We ran PET-MAD-S 1.6 (machine-learned potential) on rhombohedral CSiTaW [No. 160] (biaxial ε$_∥$ = +1%, (0001) plane) and found that its volume is 13.5 Å³/atom.

When Zn3SSe2 [I-4m2] is calculated with revPBE+D3(BJ), the volume is 21.9 Å³/atom.

We ran PBE+D3(BJ) on ClPRb₄ [P6̄m2] and found that its volume is 35.4 Å³/atom.

When Ni3Cu3Sn2 [R-3m] is calculated with PBEsol, the volume is 13.3 Å³/atom.

When orthorhombic CuNiO$_2$ [No. 47] is calculated with PET-OMat-S (machine-learned potential), the volume is 9.5 Å³/atom.

We ran PBE on monoclinic Al$_2$CoNi [No. 10] (biaxial ε$_∥$ = +1.5%, (010) plane) and found that its volume is 12.7 Å³/atom.

We ran PBEsol on YCr6Ge6 [P6/mmm] and found that its volume is 13.9 Å³/atom.

When Cu3Ti-type Cu$_3$Sn (at 3 GPa) is calculated with PET-OMat-S (machine-learned potential), the volume is 14.1 Å³/atom. As measured, Cu3Sn (Pmmn) at ambient pressure has a volume of 14.05 Å³/atom (diffraction).

We ran PBE on rhombohedral Cs$_2$FH [No. 166] (+1.2% [0001] uniaxial strain) and found that its volume is 30.8 Å³/atom.

When rhombohedral AlN$_5$Sc$_3$Y [No. 160] is calculated with r2SCAN+rVV10, the volume is 11.3 Å³/atom.

When tetragonal Al$_4$PtZn [No. 97] (-1.6% [001] uniaxial strain) is calculated with PET-OMAD-S (machine-learned potential), the volume is 15.8 Å³/atom.

When rhombohedral Mg [No. 166] is calculated with PBE, the volume is 22.9 Å³/atom. As measured, Mg (P63/mmc) has a volume of 23.24 Å³/atom (diffraction).

When monoclinic GeO$_2$ [No. 9] is calculated with PBE, the volume is 16.9 Å³/atom. Measurements on GeO2 (P42/mnm) find a volume of 9.26 Å³/atom (diffraction).

We ran SevenNet-0 (machine-learned potential) on rhombohedral AlF$_4$Li [No. 166] and found that its volume is 9.5 Å³/atom.

When wurtzite-derived N$_2$SiZn is calculated with LDA, the volume is 10.0 Å³/atom.

When trigonal CdHgS$_2$ [No. 156] is calculated with r²SCAN, the volume is 25.8 Å³/atom.